LaW2AsO9 (C2/c) | DFT-r2SCAN | calculated bandgap energy: 4.2 eV
gallium(III) phosphate (GaPO4) (Pna21) | DFT-HSE06 | average volume per atom: 17 Å^3/atom; vs observed: GaPO4 (P3121): volume = 12.60 Å³/atom (173 K, diffraction)
Rb3Bi2V3O12 (C2/c) | DFT-r2SCAN | rigidity modulus: 26 GPa | elastic modulus: 65 GPa
nickel tantalate (NiTa2O6) (P42/mnm) | DFT-HSE06 | average volume per atom: 11 Å^3/atom; vs observed: volume = 11.33 Å³/atom (diffraction)